Simulation summary

Al3Cu3Ni (No. 160)
functional: HISS
volume: 12.9 Å3/atom

Cu6PbWTe8 (F-43m)
functional: SG4
volume: 26.6 Å3/atom

SrCa2Ni9 (R-3m)
functional: MACE-MPA-0 (machine-learned potential)
volume: 15.0 Å3/atom

AlN (No. 216), under an applied pressure of 12 GPa
functional: r²SCAN
volume: 9.9 Å3/atom
experimental value: AlN (P63mc) at ambient pressure: volume = 10.43 Å³/atom (diffraction)